r²SCAN+rVV10 run on KMn2Cd2As3 (potassium manganese cadmium arsenide) [R3m, rhombohedral] finished: volume per atom = 24 Å³/atom
DFT-r2SCAN run on LiScSe2 (lithium scandium selenide) [R-3m, rhombohedral] finished: volumetric mass density = 4.22 g/cm^3, energy above the convex hull of competing phases = -63 meV per atom, cohesive energy per atom = 4.50 eV/atom
DFT-r2SCAN run on ScNbS2 (scandium niobium sulfide) [P6_3/mmc, hexagonal] finished: volumetric mass density = 5.10 g/cm^3, cohesive energy per atom = 5.61 eV/atom, N(E_F) = 0.42 per eV per atom
DFT-r2SCAN run on Hf2Pd2In [P42/mnm], no spin finished: volumetric mass density = 12.05 g/cm^3, cohesive energy per atom = 5.35 eV/atom, N(E_F) = 0.509 per eV per atom
DD-r²SCANH with spin-orbit coupling run on bismuth dioxide [C2/c, monoclinic] finished: offset of the lowest direct gap above the band gap computed with DD-r²SCANH = 0.08 eV
PBE+U run on FeVMoO7 [R3] finished: maximum atomic magnetic moment μ_max = 3.90 μ_B, magnetisation μ_0M = 0.00 T, energy gain of the FM state over the most stable alternative spin configuration = -6 meV per magnetic atom; vs measured: FeVMoO7 (P-1): ordered moment 4 μB (for Fe, at 4 K, by neutron diffraction)
DFT-PBE run on NaFeCoAs2 (sodium iron cobalt arsenide) [P2_1/m, monoclinic] finished: volumetric mass density = 5.11 g/cm^3, energy above the convex hull of competing phases = 33 meV per atom, cohesive energy per atom = 3.67 eV/atom, N(E_F) = 0.45 per eV per atom
r²SCANh run on Ba2YBiO6 [R-3] finished: volume per atom = 16 Å³/atom; vs measured: Ba2YBiO6 (Fm-3m): volume 15.73 Å³/atom (diffraction)
DFT-HSE06 run on Cs2MgSiO4 [I-4] finished: calculated band gap = 6.0 eV
DFT-HSE06 run on Rb2KHoF6 [Fm-3m] (remark: 4f levels left out) finished: calculated band gap = 8.3 eV
r²SCAN+rVV10 run on TlNi3CoO8 [R-3m] finished: formation energy per atom = -1.1 eV/atom
DFT-r2SCAN run on Si2(CN2)N2 [Aea2, orthorhombic] finished: volume per atom = 13 Å³/atom
DFT-r2SCAN run on C14 Laves phase ZrTc2, (0001) facet finished: E_surf = 2.6 J m⁻²
r²SCAN+U run on manganese(II) fluoride [Aea2, orthorhombic] finished: formation energy per atom = -2.9 eV/atom; vs measured: MnF2 (P42/mnm): formation enthalpy -795 kJ/mol (single crystal, 298 K)
DFT-r2SCAN run on potassium hexahydridoaluminate [P2_1/c, monoclinic] finished: volumetric mass density = 1.65 g/cm^3, cohesive energy per atom = 2.32 eV/atom
DFT-PBE run on SrPtSn3 [I4mm] finished: formation energy per atom = -0.6 eV/atom
rev-vdW-DF2 run on TlBrO3 [R3m, rhombohedral] finished: formation energy per atom = -0.3 eV/atom; vs measured: TlBrO3 (phase not stated): formation enthalpy -32.6 kcal/mol, or -0.283 eV/atom (single crystal, 298 K)
DFT-r2SCAN run on TiVIn2 intermetallic [P4/mmm, tetragonal], ISPIN = 1 finished: formation energy per atom = -0.1 eV/atom
DFT-r2SCAN run on Li4AgO3 (lithium silver oxide) [P-4m2, tetragonal] finished: volumetric mass density = 3.95 g/cm^3, energy above the convex hull of competing phases = 72 meV per atom, cohesive energy per atom = 3.72 eV/atom, N(E_F) = 0.11 per eV per atom
DFT-r2SCAN run on Y2Mn2GaGe3 (yttrium manganese gallium germanide) [I-4m2, tetragonal] finished: maximum atomic magnetic moment μ_max = 3.53 μ_B, magnetisation μ_0M = 0.00 T, magnitude of the spin polarisation P at the Fermi energy = 0.0 %, energy gain of the FM state over the most stable alternative spin configuration = -52 meV per magnetic atom
r²SCAN+rVV10 run on tantalum carbide [P6_3/mmc, hexagonal] finished: calculated band gap = 0.0 eV
r²SCAN+rVV10 run on KTaSiS5 [P-1] finished: calculated band gap = 1.0 eV
DFT-HSE06 run on Ca2TiSiO6 [P2_1/c, monoclinic] finished: magnetic moment per atom = 0.0 μ_B/atom
r²SCAN+D4 run on alumina [Cmc2_1, orthorhombic] finished: magnetic moment per atom = 0.0 μ_B/atom